Computed values

According to HSE06@PBE, a (100)-oriented HfO$_2$ surface (space group Pca2$_1$) (slab thickness = 5.2 Å) has a theoretical E$_g$ of 5.94 eV. Measurements on bulk HfO2 (monoclinic, P21/c) find a band gap of 5.7 eV.
At the revPBE level, a (110)-oriented Pb$_2$SSe surface (space group P4/mmm) (slab thickness = 9.2 Å) shows a theoretical E$_g$^dir of 0.848 eV. Experimentally, bulk PbS0.5Se0.5 (alloy, Fm-3m) has a band gap of 0.33 eV (300 K).
At the PBE+D3(BJ) level, a Cl$_{\mathrm{S}}$ center (next to 3 Zr) in ZrMoS$_4$ (space group P$\bar{6}$m2) (substituted fraction x = 1/16) shows a ΔE$_{sub}$ of -0.79 eV.
At the LDA level, a (110)-oriented FeAl surface (space group Pm$\bar{3}$m) (slab thickness = 6.2 Å) (remark: doubtful: it includes the strain energy of another functional's geometry) shows a surface energy of 2.62 J/m^2.
According to PBEsol, RbAuCl$_3$ (space group C2/m) has a directionally averaged hole effective mass (harmonic mean) of 0.356 mₑ.
According to PBE, an Al$_{\mathrm{Co}}$ center in MnCoB$_4$ (space group Pmm2) (substituted fraction x = 1/4) (remark: doubtful: it includes the strain energy of another functional's geometry) has a ΔE$_{sub}$ of 1.66 eV.
According to PET-MAD-S 1.6 (machine-learned potential), HfGeO$_4$ (space group P2/c) has a volume per atom of 12.1 Å3/atom. As measured, HfGeO4 (I41/a) has a volume of 10.34 Å³/atom (diffraction).
At the RPBE level, HfN (space group P63/mmc) shows a density of states within about 0.2 eV of the Fermi energy of 0.234 states/eV per atom and a ⟨v$_F$⟩ of 7.442 10⁵ m/s.
According to PBEsol, a neutral Pt interstitial in Pt2Si (space group I4/mmm) (24-atom cell) has a density of states within about 0.4 eV of the Fermi energy of 0.265 states/eV per atom.
At the rev-vdW-DF2 level, a Bi$_{\mathrm{Te}}$ center (site 6 of 8) in W$_3$MoTe$_8$ (space group Pm) (doped with 6.25% bismuth) shows a density of states within about 0.4 eV of the Fermi energy of 0.348 states/eV per atom.
According to PBEsol, the (001) surface of moganite (SiO$_2$) (slab thickness = 13.7 Å) has an ionization potential of 6.76 eV. When SiO2 (amorphous) is measured, the ionisation energy is 9.4 eV.
According to LDA, a Pb$_{\mathrm{Ga}}$ center in Ga$_2$S$_2$Te (space group I4$_1$md) (substituted fraction x = 1/12) (remark: doubtful: it includes the strain energy of another functional's geometry) has a ΔE$_{sub}$ of 1.83 eV.
According to PBEsol, RuNiGe$_4$ (space group R$\bar{3}$m) has a density of states within about 0.2 eV of the Fermi energy of 0.477 states/eV per atom.
According to MACE-MPA-0 (machine-learned potential), Zr$_4$O$_4$Te$_3$S (space group R3) has a volume per atom of 17.4 Å3/atom.
At the PBEsol level, HfNbN2 (space group P4/mmm) (remark: doubtful) shows a density of states within about 0.4 eV of the Fermi energy of 0.419 states/eV per atom.
At the PET-OMAD-S (machine-learned potential) level, a neutral v$_{\mathrm{Pt}}$ center (site 3 of 3) in TaPt$_3$SSe$_7$ (space group P3m1) (36-atom supercell, referenced to the pure elements) (remark: doubtful: it includes the strain energy of another functional's geometry) shows a defect formation energy of 3.26 eV.
At the PBEsol level, a neutral Fe vacancy in KFeSe2 (space group C2/c) (32-atom cell) shows a net spin magnetisation per cell of 2 μ_B and a largest single-site spin moment (m$_{max}$) of 2.624 μ_B.
According to r²SCAN, InSc2AlO6 (space group R3) has a theoretical E$_g$ of 4.22 eV.
At the r²SCAN level, a neutral Se$_{\mathrm{Te}}$ center (site 1 of 3) in Ge$_2$SeTe (space group Cm) (36-atom supercell, referenced to the pure elements) shows a defect formation energy of -0.31 eV.
According to PET-OMat-S (machine-learned potential), a Pt$_{\mathrm{Au}}$ center in face-centered cubic Au (substituted fraction x = 1/27) has a ΔE$_{sub}$ of -0.04 eV.
According to PBEsol, AgAu2In (space group F222) has a mass per unit volume of 14.37 g cm⁻³, an average nearest-neighbour interatomic distance of 2.887 Å, an average distance from Au to its 12 nearest neighbors of 2.932 Å and an average distance from Ag to its 12 nearest neighbors of 2.932 Å.
At the PBE level, LiSc$_2$AuO$_4$ (space group C2/m) shows a mass per unit volume of 5.460 g cm⁻³, an average nearest-neighbour interatomic distance of 1.993 Å and an average distance from Li to its 2 nearest neighbors of 1.898 Å.
According to PET-MAD-S 1.6 (machine-learned potential), NbWSi$_4$ (space group C2/m) has a heat of formation of -0.38 eV/atom.
At the PBEsol level, a Bi$_{\mathrm{Te}}$ center in Pb$_2$TeS (space group P4/mmm) (substituted fraction x = 1/8) shows a ΔE$_{sub}$ of 1.40 eV.